{"formula": "orthorhombic GaIn4P2As3", "sg": "Imm2, orthorhombic", "case": "+1% biaxial strain in the (001) plane", "xc": "SevenNet-l3i5+D3(BJ) (machine-learned potential)", "energy relative to the unstrained cell [meV/atom]": 1.446, "mean in-plane stress, positive in tension [GPa]": 0.874}
{"formula": "Mn2N", "sg": "Pnnm", "xc": "r2SCAN meta-GGA", "formation energy [eV/atom]": -0.35}
{"formula": "monoclinic Na2In2TeSe3", "sg": "C2, monoclinic", "xc": "r2SCAN meta-GGA", "hole mass (harmonic mean over directions) [m_e]": 0.541}
{"formula": "orthorhombic HfMo2O", "sg": "Cmmm, orthorhombic", "xc": "SOGGA", "computed band gap [eV]": 0.00}
{"formula": "hexagonal NbRu3", "sg": "P6_3/mmc, hexagonal", "xc": "MS0", "density of states within about 0.2 eV of the Fermi level [states/eV per atom]": 1.344}
{"formula": "tetragonal Mg2Ti3Ag", "sg": "P4/mmm, tetragonal", "xc": "WC", "density of states within about 0.2 eV of the Fermi level [states/eV per atom]": 1.047, "spin polarisation near the Fermi level [%]": 3.23, "largest spin moment on one atom [μB]": 0.757}
{"formula": "Sr2Cu2CoO2S2", "sg": "I4/mmm", "xc": "GGA-PBEsol", "magnetic moment [μB/atom]": 0.21}
{"formula": "body-centered cubic Mo", "case": "+1.6% biaxial strain in the (111) plane", "xc": "GGA-PBEsol", "resistivity at 300 K [μΩ cm]": 5.7, "measured": "unstrained Mo (Im-3m): resistivity 5.2 μΩ cm (293 K)"}
{"formula": "hexagonal Ti3AuN", "sg": "P6_3/mmc, hexagonal", "xc": "HSE06 hybrid DFT", "remark": "doubtful: it includes the strain energy of another functional's geometry", "formation energy [eV/atom]": -0.99}
{"formula": "KGaTe2", "sg": "I4/mcm", "xc": "HSE06 hybrid DFT", "formation energy [eV/atom]": -0.82}
{"formula": "orthorhombic Sb2Te3", "sg": "Fdd2, orthorhombic", "xc": "GGA-PBEsol", "remark": "doubtful: it relaxed to a cell whose proportions differ from the given one's by over 8%", "volume [Å³/atom]": 32.0, "measured": "Sb2Te3 (R-3m): volume 31.24 Å³/atom (diffraction)"}
{"formula": "monoclinic Sc3BiSeTe5", "sg": "Cm, monoclinic", "xc": "rVV10", "remark": "without LO-TO splitting", "highest zone-center phonon [cm-1]": 242}
{"formula": "triclinic Y4Sc2WO12", "sg": "P1, triclinic", "xc": "r2SCAN+rVV10", "remark": "doubtful", "hole mass (harmonic mean over directions) [m_e]": 3.067}
{"formula": "trigonal AlBP2", "sg": "P3m1, trigonal", "xc": "PBEsol on HSE06 bands+SOC", "electron mobility at 300 K (mean over directions) [cm²/(V s)]": 655.7, "electron mobility at 300 K (in the basal plane) [cm²/(V s)]": 592.6, "electron mobility at 300 K (along c) [cm²/(V s)]": 781.9, "electron mobility at 300 K (along the stress) [cm²/(V s)]": 592.6, "electron mobility at 300 K (across the stress, on average) [cm²/(V s)]": 687.2, "hole mobility at 300 K (mean over directions) [cm²/(V s)]": 301.1}
{"formula": "stannite Cu2CdSnSe4", "sg": "I-42m, tetragonal", "case": "+1.5% uniaxial strain along [001]", "xc": "r2SCAN meta-GGA", "energy relative to the unstrained cell [meV/atom]": 0.617, "uniaxial stress, positive in tension [GPa]": 0.557}
{"formula": "monoclinic Cu2HgIn2Se3S2", "sg": "Cm, monoclinic", "xc": "r2SCAN meta-GGA", "remark": "doubtful: the gap is so narrow that the bands may be crossed or inverted", "computed band gap [eV]": 0.06}